## Al3 As1 Ga1 Sb3 in P3m1
GGA-PBEsol results
volume: 27.6 Å³/atom

## Cu8 Ge1 in I4/mmm
MACE-MPA-0 (machine-learned potential) results
volume: 12.3 Å³/atom

## Sb4 Se1 Te5 in P2/m
r2SCAN+D3(BJ) results
volume: 31.8 Å³/atom

## Mo5 Ta3 Ti1 in Cm
r²SCAN results
volume: 16.4 Å³/atom

## Mo5 Nb6 Ru1 in Immm
GGA-PBEsol results
volume: 16.1 Å³/atom

## S4 Se1 Te3 W4 in Cm
r2SCAN+D3(BJ) results
volume: 20.9 Å³/atom

## Pb1 Yb1 Zn1 in P6₃mc
GGA-PBEsol results
volume: 23.3 Å³/atom

## Ag3 As2 K3 in R-3m
GGA-PBEsol results
remark: doubtful: two programs disagree under PBEsol
volume: 26.8 Å³/atom
experimental value: volume = 27.64 Å³/atom (diffraction)